ordered Ta0.5Nb1.5CN (R-3m, no. 166) | DFT-PBE | volume per atom 11 Å³/atom
ordered Ga0.75Al0.25Sb (Cc, no. 9) | PET-OMAD-S (machine-learned potential) | volume per atom 29 Å³/atom
Cs2LiVO4 (Cmc21, no. 36) | DFT-PBEsol | volume per atom 18 Å³/atom; vs experiment: volume = 19.02 Å³/atom (diffraction)
ordered Ge0.75Sn0.25 (P-4m2, no. 115) | DFT (LDA) | volume per atom 25 Å³/atom